[LDA] Zr2PbBaO6 [Pmm2, no. 25], +3% biaxial strain in the (001) plane, other dimensions held: calculated direct band gap = 3.326 eV
[HSE06@PBE] MgZn2O3 [P3m1], at 16 GPa: calculated direct band gap = 3.347 eV; vs experiment: MgZn2O3 (alloy, P63mc): band gap = 3.99 eV (film, optical transmission)
[PBEsol] NaHNb2O6 [R3, no. 146]: atomic volume = 11.8 Å^3/atom
[PBE] SrHfCO [R3m]: atomic volume = 15.2 Å^3/atom
[PBE] NaFeO2 (sodium ferrite) [C2/m, no. 12], +1.5% biaxial strain in the (001) plane, other dimensions held: mean nearest-neighbour distance = 2.147 angstrom, minimum first-shell coordination distance d_min of O = 2.059 angstrom, longest O–X distance (X = first-shell neighbor) = 2.126 angstrom
[PBE] Al3NiPt [P3m1, no. 156], +2% biaxial strain in the (0001) plane: N(E) within ~0.2 eV of EF = 0.223 states/eV per atom, energy difference ΔE with respect to the unstrained lattice = 10.37 meV per atom, mean biaxial stress (tension positive) = 5.400 GPa
[GW (G₀W₀@PBE)] YTlBr4 [Cmmm], +2.25% uniaxial strain along [001]: calculated Eg = 4.84 eV
[LDA] SbGa2AlN4 [P-42m, no. 111] (remark: doubtful: it includes the strain energy of another functional's geometry): ΔEf = -0.39 eV per atom
[PBE] AgAlTe2 (silver aluminium telluride) [I-42d, no. 122], +2.25% biaxial strain in the (001) plane: strain component in the direction normal to (001) = -2.974 %
[LDA (VWN)] ReMoP2Br2 [P-6m2, no. 187]: calculated Eg = 0.00 eV
[Tersoff (force field)] GeSi3 [R3m], +3% biaxial strain in the (0001) plane, other dimensions held: energy difference ΔE with respect to the unstrained lattice = 25.00 meV per atom, mean biaxial stress (tension positive) = 6.065 GPa
[optB88-vdW] ReTaS4 [P-6m2, no. 187], on the lattice of TaReSe4: N(E) within ~0.2 eV of EF = 0.679 states/eV per atom
[PBEsol] NbTaP2 [P3m1, no. 156]: density ρ = 7.433 g/cm³, mean nearest-neighbour distance = 2.400 angstrom, lattice parameter a = 3.348 angstrom, cell parameter along the c axis = 7.730 angstrom, P-site bond length averaged over the 4 nearest neighbours = 2.419 angstrom
[r²SCAN+rVV10+SOC] YLiF2I2 [R3m, no. 160]: mh* (harmonic average over directions) = 0.704 m0
[PBEsol] SnCuAg2 [Pmn21, no. 31], -2.4% biaxial strain in the (001) plane: lattice parameter a = 4.512 angstrom, b-axis lattice constant = 4.866 angstrom, cell parameter along the c axis = 6.050 angstrom, density ρ = 9.952 g/cm³, mean nearest-neighbour distance = 2.782 angstrom, minimum first-shell coordination distance d_min of Cu = 2.784 angstrom
[rev-vdW-DF2] eta2-CuAl, -1.2% biaxial strain in the (001) plane: N(E) within ~0.2 eV of EF = 0.194 states/eV per atom
[LDA+SOC] MoTaS4 [P-6m2, no. 187]: N(E) within ~0.2 eV of EF = 0.378 states/eV per atom
[AM05] 1T-hafnium disulphide [P-3m1, no. 164]: calculated direct band gap = 1.724 eV
[HSE03] InCuSSe [Pmm2, no. 25]: calculated Eg = 0.73 eV; vs experiment: InCuSSe (alloy, I-42d): band gap = 1.2 eV
[PBE] CoMnLi2P2 [P-4m2, no. 115], +1% biaxial strain in the (001) plane: atomic volume = 13.6 Å^3/atom
[TPSS] HfPt6Si2 [P-6, no. 174], at 9 GPa: calculated Eg = 0.00 eV
[LDA] ScAg2In [Fm-3m]: N(E) within ~0.2 eV of EF = 0.411 states/eV per atom, Fermi velocity averaged over the Fermi surface = 6.150 10⁵ m/s
[GFN1-xTB (tight binding)] SnPb4Se5 [I4/mmm, no. 139]: compression modulus = 98 GPa
[PBE] GaIn3SbAs3 [R3m, no. 160], +1% biaxial strain in the (0001) plane: atomic volume = 30.2 Å^3/atom
[r²SCAN] Co2Sr [Fd-3m, no. 227]: atomic volume = 17.4 Å^3/atom
[r²SCAN] Hg2CuTi-type CoTi2Si, -2% biaxial strain in the (001) plane: calculated Eg = 0.26 eV
[LDA] ZnFeAsCl [Cm, no. 8]: largest local magnetic moment (spin contribution) = 3.172 μB
[GFN1-xTB (tight binding)] InGaN2 [Cm], +1.6% uniaxial strain along [100]: energy difference ΔE with respect to the unstrained lattice = 1.255 meV per atom, axial stress under uniaxial loading (tensile positive) = 1.647 GPa
[PBE] Zr2Hf2C3N [R-3m, no. 166]: atomic volume = 12.6 Å^3/atom
[PET-OMat-S (machine-learned potential)] SnGe5Se2Te4 [Cm, no. 8], -1% uniaxial strain along [001]: energy difference ΔE with respect to the unstrained lattice = 0.586 meV per atom, axial stress under uniaxial loading (tensile positive) = -0.711 GPa
[PBEsol] AlScMgO4 [R3m, no. 160]: effective mass of electrons = 0.75 m0
[SevenNet-0 (machine-learned potential)] 4H-ZnSe [P63mc], +1.2% biaxial strain in the (0001) plane: energy difference ΔE with respect to the unstrained lattice = 2.308 meV per atom, mean biaxial stress (tension positive) = 1.279 GPa